crystal; symmetry; method; K0 [GPa]; experimental value
hexagonal MnCu4In; P6_3mc; DFT (r2SCAN); 127; -
rhombohedral Co4Ga3Sn; R-3m; DFT (r2SCAN); 165; -
monoclinic Sr2YOsO6; P2_1/c; DFT (r2SCAN); 153; -
triclinic LiBi2Cl7; P-1; r²SCAN+rVV10; 16; -
hexagonal Sc2In; P6_3/mmc; DFT (r2SCAN); 71; -
Pt3In2; P63/mmc; DFT (r2SCAN); 145; -
orthorhombic Y3Zn2Ga9; Immm; DFT (r2SCAN); 82; -
MgAl2SiN4; I-42m; r²SCAN+rVV10; 204; -
orthorhombic Sn2SeS; Pmc2_1; r²SCAN+rVV10; 32; -
Sc4BiS2; Cmcm; DFT (r2SCAN); 88; -
tetragonal Tl2VF6; I4/mmm; DFT (r2SCAN); 24; -
orthorhombic TiSn7O16; Immm; DFT (r2SCAN); 210; -
orthorhombic Cs2AgNbS4; Fddd; r²SCAN+rVV10; 19; -
Mn3NiP2; Pmc21; DFT (r2SCAN); 98; -
rhombohedral CaNi4O8; R-3m; DFT (r2SCAN); 108; -
tetragonal EuCoGe3; I4mm; DFT (r2SCAN); 95; bulk modulus = 75.6 GPa (BaNiSn3-type tetragonal, 300 K, synchrotron powder XRD)
PtSnSi; P4/nmm; r²SCAN+rVV10; 129; -
LiCaNiH6; F-43m; DFT (r2SCAN); 48; -
Ca5SeS4; I4/mmm; DFT (r2SCAN); 59; -
orthorhombic Y2Co2Al; Immm; DFT (r2SCAN); 86; -
monoclinic V2OF8; P2/c; r²SCAN+U; 8; -
Lu2O3; Ia-3; DFT (r2SCAN); 163; bulk modulus = 139.74 GPa (Mn2O3 type, polycrystal, 293 K, adiabatic, 96% dense, resonance)
orthorhombic disulfur dibromide; Aea2; r²SCAN+D4; 9; -
tetragonal AgMg2GaSe4; I-42m; r²SCAN+rVV10; 55; -